First-principles data

At the QSGW level, chernovite (YAsO4) (geometry optimized with r2SCAN) shows a calculated band gap of 8.56 eV.
In experiments on RbMnF3 (Pm-3m), the refractive index is 1.459. According to PBE0, perovskite RbMnF3 (remark: of the electrons alone, at long wavelengths) has a refractive index of 1.50 and a birefringence of 0.000.
As measured, AuGa2 (Fm-3m) has a volume of 18.57 Å³/atom (diffraction). According to SCAN, AuGa2 (#225) has a volume of 18.1 Å³/atom.
At the SCAN level, Ti5Ge3 (#193) shows a spin moment of Ti of 0.00 μB.
According to evGW0, Bi12GeO20 (#197) (geometry optimized with r2SCAN) has a calculated least direct gap of 4.28 eV.
In experiments on K2EuSiSe5 (P21/c), the volume is 28.44 Å³/atom (171 K, diffraction). According to vdW-DF-cx, K2EuSiSe5 (#14) has a volume of 27.7 Å³/atom.
At the DFT-PBE level, orthorhombic FeSe2 shows an isotropic shear modulus of 92.7 GPa, an isotropic Young's modulus of 221 GPa, an isotropic Poisson's ratio of 0.192, an elastic constant C11 of 218 GPa, an elastic constant C12 of 43.4 GPa and an elastic constant C13 of 83.6 GPa.
In the lab, NbCo2 (Fd-3m) shows a = 6.773 Å (C15, 298 K). At the vdW-DF2 level, C15 NbCo2 shows a lattice constant a of 6.873 Å.
In the lab, CsDyCdSe3 (Cmcm) shows a band gap of 2.51 eV (single crystal, (001) face). According to B3LYP, CsDyCdSe3 (#63) (remark: 4f levels left out) has a calculated band gap of 3.27 eV.
At the SCAN level, AgVO2(IO3)2 (#56) shows a formation energy of -0.97 eV/atom.
Experiment gives CaCO3 (calcite, R-3c) an electronic permittivity of 2.182 (along c, extrapolated from visible refractive index, refractive index dispersion). According to DFT (LDA), aragonite CaCO3 (#62) has an electronic permittivity of 3.03.
According to BLYP, Ba2CuTeO6 (C2/m) (remark: it relaxed far from the starting structure) has a lattice constant a of 11.195 Å, a lattice constant b of 5.770 Å, a lattice constant c of 10.295 Å and a cell angle β of 104.48 degrees.
Experimentally, CsSnCl3 (Pm-3m) has a band gap of 2.83 eV (cubic perovskite, powder, 300 K, UV-visible diffuse reflectance). At the r2SCAN0 level, cubic CsSnCl3 shows a calculated least direct gap of 1.94 eV.
Experimentally, RbBr (Fm-3m) has a = 6.85 Å (rock-salt, 298 K). According to rev-vdW-DF2, B1 RbBr has a lattice constant a of 6.872 Å.
When FeS2 (Pa-3) is measured, the bulk modulus is 143 GPa (pyrite, from measured single-crystal elastic constants). At the PBE+D3 level, iron pyrite (FeS2) shows a bulk modulus of 171 GPa.
Measurements on CdSb (Pbca) find a = 6.47 Å (300 K, on the paper's own axes). At the PBE0 level, CdSb (#61) shows a lattice constant a of 6.512 Å, a lattice constant b of 8.325 Å and a lattice constant c of 8.647 Å.
In the lab, In0.5Al0.5P (zincblende random alloy, F-43m) shows a smallest direct gap of 2.6 eV (film, low-temperature optical absorption). At the r2SCANh level, InAlP2 (#122) (geometry optimized with r2SCAN) shows a calculated band gap of 2.46 eV.
At the r2SCANh level, α-K2Hg3Sn2S8 (geometry: r2SCAN-rVV10) shows a calculated least direct gap of 2.86 eV.
At the BLYP level, Eu2O2(SO4) (#15) shows a lattice constant a of 14.032 Å, a lattice constant b of 4.294 Å, a lattice constant c of 8.360 Å and a cell angle β of 107.78 degrees.
At the revPBE level, KEuGeS4 (P21) shows a net magnetic moment of 0.86 μB/atom.
Experiment gives NbS2Cl2 (C2/m) a volume of 21.90 Å³/atom (diffraction). At the vdW-DF3-opt2 level, NbS2Cl2 (#12) shows a volume of 21.3 Å³/atom.
When V3Si (Pm-3n) is measured, the C44 is 81 GPa (300 K). According to DFT-PBEsol, A15 V3Si (Pm-3n) has an elastic constant C33 of 248 GPa, an elastic constant C44 of 75.0 GPa and an elastic constant C66 of 75.0 GPa.
In the lab, TmZn (Pm-3m) shows a = 3.514 Å (diffraction). According to DFT (LDA), B2 TmZn has a lattice constant a of 3.407 Å.
When ZrCo (Pm-3m) is measured, the volume is 16.09 Å³/atom (diffraction). According to BLYP, CsCl-type ZrCo has a volume of 16.9 Å³/atom.
Experimentally, TmTe (Fm-3m) has a band gap of 0.3 eV (rocksalt). According to r2SCAN0, rock-salt TmTe (Fm-3m) (4f electrons in the valence) has a calculated band gap of 1.38 eV.
Experiment gives InPS4 (I-4) a = 5.59 Å (tetragonal). At the AM05 level, InPS4 (#82) shows a lattice constant a of 5.803 Å and a lattice constant c of 8.975 Å.
As measured, PdAu3 (alloy, Fm-3m) has a formation enthalpy of -32 kJ/mol (298 K, direct reaction calorimetry). At the r2SCAN+rVV10 level, L12 PdAu3 shows a formation energy of -0.09 eV/atom.
In the lab, PdCrO2 (R-3m) shows an ordered moment of 2.2 μB (for Cr, at 2 K, by neutron diffraction, on a single crystal). At the MS2 level, delafossite PdCrO2 shows a spin moment of Cr of 2.30 μB.
Experimentally, CaAl2 (Fd-3m) has a bulk modulus of 47 GPa. According to DFT-PBEsol, C15 CaAl2 (#227) has a bulk modulus of 60 GPa.
According to DFT-r2SCAN, beryllonite (NaBePO4) has a cohesive energy of 5.48 eV per atom.
When Zr2SnC (P63/mmc) is measured, the Young's modulus is 178 GPa (211 MAX phase). According to rev-vdW-DF2, Zr2SnC MAX phase has an isotropic shear modulus of 84.2 GPa, an isotropic Young's modulus of 209 GPa, an isotropic Poisson's ratio of 0.242, an elastic constant C11 of 233 GPa, an elastic constant C12 of 67.8 GPa and an elastic constant C13 of 93.4 GPa.
Experiment gives NaBO2 (R-3c) a = 11.925, c = 6.439 Å (X-ray diffraction). According to DFT-r2SCAN, NaBO2 (#167) has a lattice constant a of 11.861 Å and a lattice constant c of 6.346 Å.